At the PBEsol level, CsGaS$_2$ (C2) (on the lattice of CsGaSe2) shows a lowest q = 0 optical phonon frequency ν$_{opt}$ (minus sign if imaginary) of 25.00 cm⁻¹, an average electronic part of the relative permittivity of 3.332 and a n$_∞$ (orientational average) of 1.825.
At the MACE-MPA-0 (machine-learned potential) level, SrGaPO (P3m1) shows a cell volume per atom of 19.6 A^3/atom.
At the PBEsol level, Nb4Ru3Al (P4/mmm) shows a B$_0$ of 198 GPa.
At the r2SCAN level, Zr$_6$In$_3$CAs$_2$ (Cm) shows a mean As–neighbor distance (6 nearest neighbors) of 2.612 Å and a mean C–neighbor distance (6 nearest neighbors) of 2.333 Å.
At the DD-RSH-CAM level, YBS$_3$ (C2/m) (+2.25% biaxial strain in the (001) plane) shows a calculated bandgap of 2.44 eV.
At the HSE06 level, BaHgAsH (P4/nmm) (-1.5% biaxial strain in the (001) plane) (remark: doubtful: it relaxed to a cell whose proportions differ from the given one's by over 8%; without LO-TO splitting) shows a maximum zone-center phonon frequency (no LO-TO splitting) of 779 cm⁻¹.
According to PET-OMAD-S (machine-learned potential), Ca$_2$PtAu (Amm2) has a cell volume per atom of 23.2 A^3/atom.
At the r2SCAN level, K$_2$HfWO$_6$ (Fm$\bar{3}$m) shows a volumetric mass density of 6.894 g/cm3, a mean nearest-neighbor separation of 2.124 Å, a unit-cell parameter a of 8.026 Å and an average nearest-neighbor distance at the 3-coordinate K site of 2.838 Å.
According to PET-MAD-S 1.6 (machine-learned potential), SnZn$_3$Se$_2$STe (Cm) (remark: without LO-TO splitting) has a maximum zone-center phonon frequency (no LO-TO splitting) of 293 cm⁻¹.
According to r2SCAN, GeSi$_2$ (I4$_1$/amd) (+2.4% biaxial strain in the (001) plane) has a calculated bandgap of 0.30 eV.
At the revM06 level, AgAlTe2 (I-42d) shows a calculated bandgap of 3.58 eV. When it is measured, the band gap is 2.3 eV.
At the PET-MAD-S 1.6 (machine-learned potential) level, RbSnInBr$_4$Cl$_2$ (C2) shows a highest zone-center phonon frequency of the computed cell of 227.5 cm⁻¹.
At the SOGGA level, ZnPd$_3$Cu$_4$ (Im$\bar{3}$m) (remark: doubtful: the cell and its end members may not have kept one structure) shows a ΔE$_{mix}$ vs. Pm$\bar{3}$m PdCu and Pm$\bar{3}$m ZnCu of -47.07 meV per atom.
At the r²SCAN+rVV10 level, Sn3Ge3Se2Te4 (Cm) (remark: doubtful: the cell's symmetry or starting geometry may have kept it from a lower structure) shows a distance from germanium to the furthest atom in its first coordination sphere of 3.222 Å.
At the HISS level, TlGeI3 (R-3) shows a C44 of 4.14 GPa.
According to LDA, GaAl$_2$BP$_4$ (P3m1) (+1.5% biaxial strain in the (0001) plane) has a calculated smallest valence-to-conduction band gap at the same k-point of 0.640 eV.